Computed values

[r²SCAN] AlGa2InP4 (#8): lattice constant a = 14.62 Å, lattice constant b = 3.925 Å, lattice constant c = 6.797 Å, density = 3.892 g/cm³, mean distance to the nearest neighbour = 2.383 Å, β of the conventional cell = 117.6 °
[PBE] V2TaNbO8 (Imm2), -2.4% uniaxial strain along [010]: lattice constant a = 6.677 Å, lattice constant b = 6.530 Å, lattice constant c = 6.069 Å, density = 6.322 g/cm³, mean distance to the nearest neighbour = 1.965 Å, shortest distance from V to its first shell of neighbours = 1.937 Å
[PBE+U] Cr2TlLi3F12 (#147): lattice constant a = 5.135 Å, lattice constant c = 9.502 Å
[PBE] NbRuN2 (#156): lattice constant a = 3.281 Å, lattice constant c = 5.407 Å, density = 7.314 g/cm³, mean distance to the nearest neighbour = 1.988 Å, shortest distance from N to its first shell of neighbours = 1.914 Å, longest distance from N to its first shell of neighbours = 2.168 Å
[PBEsol] W2TeMoO12 (Pmmm): lattice constant a = 3.797 Å, lattice constant b = 7.588 Å, lattice constant c = 7.593 Å, density = 5.944 g/cm³, mean distance to the nearest neighbour = 1.895 Å
[PBE+D3(BJ)] ZrSnS4 (P2/m), -1% uniaxial strain along [001]: lattice constant a = 5.753 Å, lattice constant b = 3.648 Å, lattice constant c = 6.347 Å, density = 4.218 g/cm³, mean distance to the nearest neighbour = 2.558 Å, shortest distance from S to its first shell of neighbours = 2.555 Å
[PBE] Y3TlZnP4 (P-43m): lattice constant a = 6.479 Å, density = 4.032 g/cm³, mean distance to the nearest neighbour = 2.639 Å, shortest distance from Zn to its first shell of neighbours = 2.496 Å, longest distance from Zn to its first shell of neighbours = 2.496 Å
[PBEsol] K3P (P63/mmc): lattice constant a = 5.636 Å, lattice constant c = 9.971 Å, density = 1.796 g/cm³, mean distance to the nearest neighbour = 3.270 Å; vs observed: a = 5.691, c = 10.05 Å (powder, X-ray diffraction)